Calculated properties

crystal, symmetry, case, functional, remark, average volume per atom [Å3/atom], experiment
BeCN2, I-4m2, at 2.5 GPa, PET-OMat-S (machine-learned potential), -, 9, -
MnIn, P4/mmm, -, MACE-MPA-0 (machine-learned potential), -, 18, -
CoNiZnSn, F-43m, -, HSE, doubtful, 14, -
dolomite CaMgC2O6, -, -, r²SCAN, -, 11, volume = 10.65 Å³/atom (diffraction)
Ga6P2As3Sb, P-4m2, +3% biaxial strain in the (001) plane, GFN1-xTB (tight binding), -, 25, -
A15 Ta, -, -, HSE, -, 19, Ta (P-421m): volume = 18.41 Å³/atom (diffraction)
8H-SiC, -, -1.5% uniaxial strain along [1-100], Tersoff (force field), -, 10, "unstrained SiC (8-layer polytype, P63mc): volume = 10.34 Å³/atom (diffraction)"
Ga6N2P2BiSb, P1, -, GGA-PBEsol, -, 19, -
Zr2AuC, P6_3/mmc, -, HSE, -, 17, -
BaCa2Sb2, P-3m1, -, DFT-LDA, -, 36, -
TiTaGe, P4/nmm, -, r2SCAN+SOC, -, 17, -
SrAlGaSe4, Ama2, -, SOGGA11, -, 31, -
B4N3P, Pm, -, r2SCAN0, -, 7, -
Nb2GaC MAX phase, P6_3/mmc, +1.5% biaxial strain in the (0001) plane, HSE, -, 14, -
TiP-type MoC, -, at 12 GPa, PET-OMat-S (machine-learned potential), -, 10, -
LaIr, P6_3/mmc, -, HSE, -, 25, -
GePtS3Se, C2/m, -, r²SCAN, -, 21, -
LaBi2O4Br, P4/mmm, -, MACE-MPA-0 (machine-learned potential), -, 19, -
AgHg2AlTe4, I-42m, at 6 GPa, r2SCAN+rVV10, -, 29, -
Na3LaO3, Pm-3m, -, DFT-LDA, -, 16, -
MgYZnGa, F-43m, -, r²SCAN, -, 20, -
ZnSnS2, C2/m, -, HSEsol, -, 20, -
Sn3S5Se, P31m, -0.75% biaxial strain in the (0001) plane, rVV10, -, 24, -
Ti2MoNbC4, P4mm, -, GGA-PBEsol, -, 10, -